DFT results

tetragonal double perovskite Sr₂GaSbO₆ by HSE06 → computed band gap 3.24 eV; vs measured: band gap 3.83 eV (B-site ordered tetragonal double perovskite, powder, 300 K, diffuse reflectance)
Nb₂Pd₃Se₈ in No. 55 by the Wannier-Mott model (on r2SCAN's masses and permittivity) → radius of the exciton by the Wannier-Mott model 11.7 Å, binding energy of the exciton by the Wannier-Mott model 0.049 eV
ZnInGa₃ in No. 107 by isotropic Eliashberg theory in PBEsol → superconducting temperature by isotropic Eliashberg theory 3.7 K
K₂AgPdCl₅ in No. 123 by HSE06 → computed least direct gap 2.45 eV, density 2.99 g/cm³, energy above competing phases 52 meV/atom
SbOF (antimony(III) oxide fluoride) in No. 19 by r2SCAN+D4 → energy above competing phases 27 meV/atom
Li₂HfCl₆ (lithium hexachlorohafnate) in No. 148 by HSE06 → computed least direct gap 5.63 eV
LiY₂AgS₄ in No. 12 by r2SCAN → formation energy -1.83 eV per atom
Li₆BeO₄ in No. 15 by r2SCAN → volume 7.8 Å³ per atom